Calculated properties

* Ti2TaCo9 [P4/mmm]: DFT-PBEsol length of lattice vector a 3.559 Å, length of lattice vector c 10.64 Å
* wurtzite AlP [P63mc], Ga substituting for Al, 1 in 18: DFT-PBEsol length of lattice vector a 3.862 Å, length of lattice vector c 6.334 Å, average distance from the dopant site to its 4 nearest neighbors 2.363 Å, relative change in volume per atom -0.091 %
* L12 TiZn3 [Pm-3m]: DFT-PBEsol length of lattice vector a 3.856 Å, theoretical density 7.066 g/cc, mean nearest-neighbour (NN) spacing 2.727 Å, average distance d_avg from Zn to the 12 nearest atoms 2.727 Å [measured: a = 3.94 Å (L1_2)]
* B1 yttrium mononitride: DFT-r2SCAN length of lattice vector a 4.896 Å [measured: a = 4.894 Å (powder)]